At the r2SCAN+U+rVV10 level, CsBiMn4Cl6 (space group F-43m) shows a largest atomic magnetic moment of 4.38 Bohr magnetons, a volume magnetization μ0M of 0.00 T and a magnetic energy difference ΔE = E_other − EFM (lowest-energy other order) of -22 meV per magnetic atom.

According to r2SCAN, CrRh3 (space group P63/mmc) has a largest atomic magnetic moment of 2.55 Bohr magnetons, a volume magnetization μ0M of 0.00 T, an absolute DOS spin polarization at EF of 0.0 % and a magnetic energy difference ΔE = E_other − EFM (lowest-energy other order) of -29 meV per magnetic atom.

At the r2SCAN level, Fe2CoIr (space group Fm-3m) shows a largest atomic magnetic moment of 3.27 Bohr magnetons, a volume magnetization μ0M of 2.12 T, an absolute DOS spin polarization at EF of 59 % and a magnetic energy difference ΔE = E_other − EFM (lowest-energy other order) of 137 meV per magnetic atom.

At the r2SCAN level, GdPt2In (space group P63/mmc) (remark: the magnetic order is undecided) shows a largest atomic magnetic moment of 7.07 Bohr magnetons, a volume magnetization μ0M of 1.03 T, an absolute DOS spin polarization at EF of 12 % and a magnetic energy difference ΔE = E_other − EFM (lowest-energy other order) of 2 meV per magnetic atom.

At the r2SCAN level, CuFeO(AsO4) (space group C2/c) shows a largest atomic magnetic moment of 3.90 Bohr magnetons, a volume magnetization μ0M of 0.00 T and a magnetic energy difference ΔE = E_other − EFM (lowest-energy other order) of -63 meV per magnetic atom.

At the r2SCAN level, LiMn2CuAs2 (space group P4/nmm) shows a largest atomic magnetic moment of 3.63 Bohr magnetons, a volume magnetization μ0M of 0.00 T, an absolute DOS spin polarization at EF of 0.0 % and a magnetic energy difference ΔE = E_other − EFM (lowest-energy other order) of -283 meV per magnetic atom.

According to PBE, FeCoSi2 (space group P21) has a largest atomic magnetic moment of 0.67 Bohr magnetons, a volume magnetization μ0M of 0.27 T, an absolute DOS spin polarization at EF of 30 % and a magnetic energy difference ΔE = E_other − EFM (lowest-energy other order) of 19 meV per magnetic atom.

At the r2SCAN level, melanothallite (Cu2OCl2) shows a largest atomic magnetic moment of 0.57 Bohr magnetons, a volume magnetization μ0M of 0.00 T and a magnetic energy difference ΔE = E_other − EFM (lowest-energy other order) of -20 meV per magnetic atom. When it is measured, the ordered moment is 0.66 μB (single crystal, for Cu, single-crystal neutron diffraction).

At the r2SCAN level, Cu2IO6 (space group P21212) shows a largest atomic magnetic moment of 0.92 Bohr magnetons, a volume magnetization μ0M of 0.12 T, an absolute DOS spin polarization at EF of 75 % and a magnetic energy difference ΔE = E_other − EFM (lowest-energy other order) of -25 meV per magnetic atom.

At the r2SCAN+rVV10 level, Ag2TcI6 (space group P-31m) shows a largest atomic magnetic moment of 2.20 Bohr magnetons, a volume magnetization μ0M of 0.00 T and a magnetic energy difference ΔE = E_other − EFM (lowest-energy other order) of -9 meV per magnetic atom.

At the r2SCAN level, MnGaN2 (space group I-42d) shows a largest atomic magnetic moment of 3.09 Bohr magnetons, a volume magnetization μ0M of 0.00 T and an absolute DOS spin polarization at EF of 0.0 %.

According to r2SCAN+U, Co(ClO2)(ClO4)Cl (space group P21/m) has a largest atomic magnetic moment of 2.62 Bohr magnetons, a volume magnetization μ0M of 0.00 T and a magnetic energy difference ΔE = E_other − EFM (lowest-energy other order) of -4 meV per magnetic atom.

At the r2SCAN level, Fe7Co4Si5 (space group P-43m) shows a largest atomic magnetic moment of 2.85 Bohr magnetons, a volume magnetization μ0M of 1.10 T, an absolute DOS spin polarization at EF of 75 % and a magnetic energy difference ΔE = E_other − EFM (lowest-energy other order) of 341 meV per magnetic atom.

According to r2SCAN, LiReF5 (space group P-1) has a largest atomic magnetic moment of 0.84 Bohr magnetons, a volume magnetization μ0M of 0.00 T and a magnetic energy difference ΔE = E_other − EFM (lowest-energy other order) of -84 meV per magnetic atom.

According to PBE+U, Mn3VO4 (space group Pm-3m) has a largest atomic magnetic moment of 4.26 Bohr magnetons, a volume magnetization μ0M of 0.00 T and a magnetic energy difference ΔE = E_other − EFM (lowest-energy other order) of -101 meV per magnetic atom.

According to r2SCAN, stannite CuMn2InSe4 has a largest atomic magnetic moment of 4.23 Bohr magnetons, a volume magnetization μ0M of 0.00 T and a magnetic energy difference ΔE = E_other − EFM (lowest-energy other order) of -83 meV per magnetic atom.

According to r2SCAN+U+rVV10, Rb2FeAuCl6 (space group I4/mmm) has a largest atomic magnetic moment of 3.88 Bohr magnetons, a volume magnetization μ0M of 0.00 T and a magnetic energy difference ΔE = E_other − EFM (lowest-energy other order) of -142 meV per magnetic atom.

At the r2SCAN+U level, Rb2Mn3F12 (space group R-3m) (remark: the magnetic order is undecided) shows a largest atomic magnetic moment of 4.14 Bohr magnetons, a volume magnetization μ0M of 0.48 T and a magnetic energy difference ΔE = E_other − EFM (lowest-energy other order) of 0.0 meV per magnetic atom.

According to r2SCAN+U, BaNi2(AsO4)2 (space group R-3) has a largest atomic magnetic moment of 1.71 Bohr magnetons, a volume magnetization μ0M of 0.00 T and a magnetic energy difference ΔE = E_other − EFM (lowest-energy other order) of -3 meV per magnetic atom. In experiments on it, the ordered moment is 2 μB (for Ni, 4.2 K, neutron diffraction).

At the r2SCAN level, Cs2CoMn2S4 (space group C222) (remark: the magnetic order is undecided) shows a largest atomic magnetic moment of 4.01 Bohr magnetons and a volume magnetization μ0M of 0.00 T.

According to r2SCAN, CaGdRu2O6 (space group Pmn21) has a largest atomic magnetic moment of 6.84 Bohr magnetons, a volume magnetization μ0M of 0.40 T, an absolute DOS spin polarization at EF of 100 % and a magnetic energy difference ΔE = E_other − EFM (lowest-energy other order) of -5 meV per magnetic atom.

According to r2SCAN+rVV10, LiNbO3-type NiTiO3 has a largest atomic magnetic moment of 1.59 Bohr magnetons, a volume magnetization μ0M of 0.00 T and a magnetic energy difference ΔE = E_other − EFM (lowest-energy other order) of -14 meV per magnetic atom. Measurements on NiTiO3 (R-3) find an ordered moment of 2.25 μB (powder, for Ni, neutron diffraction) and a saturation moment per atom of 0.446 μB (in a saturating field, 1.5 K, pulsed-field magnetisation).

At the r2SCAN+rVV10 level, TlFe5Te8 (space group P2) (remark: the magnetic order is undecided) shows a largest atomic magnetic moment of 3.48 Bohr magnetons, a volume magnetization μ0M of 0.13 T, an absolute DOS spin polarization at EF of 44 % and a magnetic energy difference ΔE = E_other − EFM (lowest-energy other order) of -315.1 meV per magnetic atom.

At the PBE level, LaCoSn (space group P4/nmm) shows a largest atomic magnetic moment of 0.87 Bohr magnetons, a volume magnetization μ0M of 0.13 T, an absolute DOS spin polarization at EF of 17 % and a magnetic energy difference ΔE = E_other − EFM (lowest-energy other order) of 0.0 meV per magnetic atom.